Calculated properties

alpha-tetrathiafulvalene (C6H4S4) by DD-r²SCANH -> theoretical smallest direct gap 3.104 eV
SiGe [P-4m2], +1.5% biaxial strain in the (100) plane by PET-OMat-S (machine-learned potential) -> energy relative to the unstrained cell 4.964 meV/atom, mean in-plane stress, positive in tension 2.396 GPa
Fe2PbSi [P4/mmm] by MACE-MPA-0 (machine-learned potential) (remark: without LO-TO splitting) -> highest zone-center phonon frequency 259 cm⁻¹
Nb2Pt [I4/mcm] by r2SCAN -> volume 17.7 Å³ per atom
Sr2Cu2SnSe5 [C2/m] by PET-OMat-S (machine-learned potential) -> volume 24.2 Å³ per atom
alpha-cristobalite germanium dioxide, -2.4% uniaxial strain along [110], other dimensions held by HSE06 -> theoretical band gap 5.33 eV [expt.: unstrained GeO2 (rutile, P42/mnm): band gap = 4.68 eV]
Fe4Ga3Ge [R3] by MACE-MPA-0 (machine-learned potential) (remark: without LO-TO splitting) -> highest zone-center phonon frequency 267 cm⁻¹
Ga2AlPAs2 [Imm2], -2% biaxial strain in the (010) plane by PBEsol -> lowest optical phonon at the zone centre (negative if imaginary) 69.62 cm⁻¹
Ca3Cu3Ga6Sn2Si [C2] by r2SCAN -> lattice constant a 5.949 Å, lattice constant b 10.93 Å, lattice constant c 9.479 Å, density 5.628 g/cm³, mean distance to the nearest neighbour 2.638 Å, β of the conventional cell 107.8 °
CrAu2 [Pnma], at 12 GPa by PBEsol -> volume 15.0 Å³ per atom
Ga2B5N6P [R3m] by PBEsol -> volume 8.2 Å³ per atom
nickel orthosilicate spinel by r2SCAN -> lattice constant a 8.042 Å, density 5.349 g/cm³, mean distance to the nearest neighbour 1.772 Å, shortest distance from Ni to its first shell of neighbours 2.060 Å, longest distance from Ni to its first shell of neighbours 2.060 Å [expt.: a = 8.044 Å (spinel, single crystal, single-crystal X-ray diffraction), density = 5.346 g/cm³ (spinel, from X-ray cell)]
CaCu3PdZn2 [Fmm2], +0.8% biaxial strain in the (001) plane by r2SCAN -> lattice constant a 5.043 Å, lattice constant b 9.352 Å, lattice constant c 9.058 Å, density 7.275 g/cm³, mean distance to the nearest neighbour 2.541 Å, shortest distance from Pd to its first shell of neighbours 2.556 Å
Fe5GaSn2 [P4/mmm] by SevenNet-0 (machine-learned potential) -> lowest optical phonon at the zone centre (negative if imaginary) -90.88 cm⁻¹
Pt16ZrBi [C2/m] by LDA (remark: doubtful: it includes the strain energy of another functional's geometry) -> formation energy -0.25 eV per atom
TaTiCo2 [P4/mmm], -4.5% uniaxial strain along [001], other dimensions held by r2SCAN -> density of states within about 0.2 eV of the Fermi level 1.108 states/eV per atom, mean Fermi velocity 3.517 10⁵ m/s, energy relative to the unstrained cell 27.83 meV/atom, uniaxial stress, positive in tension -15.79 GPa
RuCoNi2Si8 [R-3m], -1% uniaxial strain along [1-100] by MACE-MPA-0 (machine-learned potential) -> energy relative to the unstrained cell 0.409 meV/atom, uniaxial stress, positive in tension -0.953 GPa
Y2S3 [Fddd], +1% biaxial strain in the (001) plane by CHGNet 0.3.0 (machine-learned potential) -> volume 26.8 Å³ per atom [expt.: unstrained Y2S3 (P21/m): volume = 23.57 Å³/atom (293 K, diffraction)]
TiCr2MnO8 [Cm] by HSE03 -> theoretical band gap 1.30 eV
TiHf2NbO8 [C222] by SOGGA11 -> net magnetic moment 0.05 μB per atom
SrAg2SnS3Se [P1], +0.75% uniaxial strain along [010] by HSE06 -> lattice constant a 6.362 Å, lattice constant b 6.463 Å, lattice constant c 6.396 Å, density 4.913 g/cm³, mean distance to the nearest neighbour 2.524 Å, shortest distance from Sr to its first shell of neighbours 3.149 Å
MgLa2SiO6 [R-3], -3.6% biaxial strain in the (0001) plane by PBEsol -> volume 10.4 Å³ per atom
CoPtNi4Si6 [Pmm2] by PBEsol -> lattice constant a 3.072 Å, lattice constant b 3.227 Å, lattice constant c 14.25 Å, density 7.725 g/cm³, mean distance to the nearest neighbour 2.309 Å
CrNb3C2N2 [P3m1] by r²SCAN+rVV10 -> volume 10.4 Å³ per atom